rev-vdW-DF2 predicts that SnReTe4 in P-6m2 has a crystallographic density D_x of 7.936 g/cm3, a nearest-neighbor distance averaged over all atoms of 2.892 angstrom, a unit-cell edge length a of 3.710 angstrom, a c lattice constant of 14.31 angstrom and a mean distance between the tin site and the 6 closest atoms of 3.068 angstrom. PBE+D2 predicts that hcp Ag in P63/mmc (started as hcp) has a near-Fermi-level density of states (DOS, window half-width ≈ 0.2 eV) of 0.288 states/eV per atom and a relative energy vs. the P63/mmc polymorph of 1.11 meV atom⁻¹. revPBE gives delta-niobium nitride a V/N of 10.8 Å³ per atom. As measured, NbN (Fm-3m) has a volume of 10.47 Å³/atom (diffraction). DFT (PBE) gives Cs1 Nb2 O7 Sc1 in P4/mmm a calculated minimum vertical band gap of 1.546 eV.